cubic sodium sulfide; PBEsol, at 300 K with vibrations, on the crystal relaxed again in that; cell volume per atom: 23.5 A^3/atom; vs experimental value: volume = 23.39 Å³/atom (diffraction)
NaInTe2 [I4/mcm], on the r2SCAN+rVV10 structure; B3LYP; computed band gap Eg: 1.65 eV
GdPt [Pnma]; r2SCAN+D4; Gd spin moment: 7.08 μ_B
half-Heusler titanium nickel tin [F-43m]; HSE06+D3; second-order elastic constant C33: 278 GPa; second-order elastic constant C44: 82.5 GPa; second-order elastic constant C66: 82.5 GPa
chromium hexacarbonyl (CrC6O6) [Pnma]; GGA-PBE; cell volume per atom: 19.6 A^3/atom; vs experimental value: volume = 14.88 Å³/atom (11 K, diffraction)
CeRu4P12 [Im-3]; B3LYP; cell parameter a: 8.152 Å; vs experimental value: a = 8.038 Å (filled skutterudite)
CTGS (Ca3Ga3TaSi2O14) [P321]; MS2; E_f: -2.71 eV per atom
orpiment (arsenic trisulfide) [P2_1/c]; B3LYP (remark: it relaxed far from the starting structure); cell parameter a: 4.977 Å; unit-cell parameter b: 12.858 Å; unit-cell parameter c: 12.322 Å; unit-cell angle β: 113.81 deg; vs experimental value: a = 4.22, b = 9.57, c = 11.46 Å (monoclinic layered orpiment, powder XRD, on the paper's own axes)